monoclinic AuSnAs [Cc] by optB86b-vdW → average volume per atom 24.7 A^3/atom
trigonal Ba3O(OH)4 [P-3m1] by optB86b-vdW → average volume per atom 16.4 A^3/atom
tetragonal Mo5Ge3 [I4/mcm] by PBE → average volume per atom 15.3 A^3/atom
orthorhombic RbVB2O6 [Pmn21] by r²SCAN → average volume per atom 13.3 A^3/atom
CsAsO2 [Pc] by r²SCAN → average volume per atom 22.9 A^3/atom
hexagonal RaHfS3 [P63/mmc] by r²SCAN → average volume per atom 26.4 A^3/atom
tetragonal KBr3 [I4/mcm] by r2SCAN+rVV10 → average volume per atom 33.8 A^3/atom
triclinic RbAu(IO3)4 [P1] by r²SCAN → average volume per atom 17.2 A^3/atom; vs experiment: RbAu(IO3)4 (C2): volume = 16.34 Å³/atom (293 K, diffraction)